DFT results

Crystal & Symmetry & Method & Formation energy from the elements [eV per atom] & experimental value \\
\hline
BaGdPd$_{4}$Si$_{4}$ & P4/mmm, No. 123 & r²SCAN & -0.80 & - \\
Rb$_{2}$PuSe$_{3}$ & C2/m, No. 12 & r²SCAN+rVV10 & -1.58 & - \\
BaAu$_{2}$ & P6/mmm, No. 191 & r²SCAN & -0.82 & - \\
RuPt3 & P4/nmm & r²SCAN & -0.02 & - \\
MnFeCo$_{2}$ & Fm$\bar{3}$m, No. 225 & r²SCAN & -0.20 & - \\
berthierite (FeSb2S4) & Pnma & r²SCAN & -0.34 & formation enthalpy -256.2 kJ/mol (298.15 K, critical compilation of equilibrium and calorimetric data) \\
Ba$_{5}$Bi$_{2}$O$_{2}$ & C2/m, No. 12 & r²SCAN+rVV10 & -1.83 & - \\
SrTiN$_{2}$ & P4/nmm, No. 129 & r²SCAN+rVV10 & -1.68 & - \\
Sr3Al2P4 & C2/c & r²SCAN+rVV10 & -1.19 & - \\
CoGe$_{2}$ (cobalt digermanide) & Cmce, No. 64 & r²SCAN & -0.01 & - \\
CaZn$_{2}$ & P6$_{3}$/mmc, No. 194 & r²SCAN & -0.30 & CaZn2 (Imma): formation enthalpy -22.5 kcal/mol (298 K) \\
Zr$_{4}$Co$_{2}$In$_{3}$Sn$_{2}$ & P2/m, No. 10 & r²SCAN & -0.40 & - \\
NdGa$_{3}$(BO$_{3}$)$_{4}$ (neodymium gallium borate) & R32, No. 155 & HSE & -2.47 & - \\
orthopyroxene magnesium metagermanate & - & r²SCAN & -2.35 & MgGeO3 (phase not stated): formation enthalpy -1208.3 kJ/mol (298 K) \\
Sc2Pd3Ga & P-3m1 & r²SCAN & -0.88 & - \\
SrSb2 & P21/m & r²SCAN+rVV10 & -0.82 & - \\
RuZn & P4/nmm, No. 129 & r²SCAN & -0.07 & - \\
IrTaO$_{4}$ & I4$_{1}$md, No. 109 & r²SCAN & -2.06 & - \\
hexagonal yttrium indium oxide & P6$_{3}$cm, No. 185 & r²SCAN+rVV10 & -2.91 & - \\
walstromite (BaCa$_{2}$Si$_{3}$O$_{9}$) & - & r²SCAN & -3.27 & - \\
ZnMn2O4 & I41/amd & HSE & -1.85 & formation enthalpy -1337 kJ/mol, or -1.9796 eV/atom (hetaerolite, 298.15 K) \\
CsHgIn$_{6}$ & P4/mmm, No. 123 & r²SCAN & -0.18 & - \\
TmPdP & Pnma, No. 62 & r²SCAN+rVV10 & -1.43 & - \\
Pb(BF4)Cl & Pmn21 & r²SCAN+rVV10 & -2.70 & - \\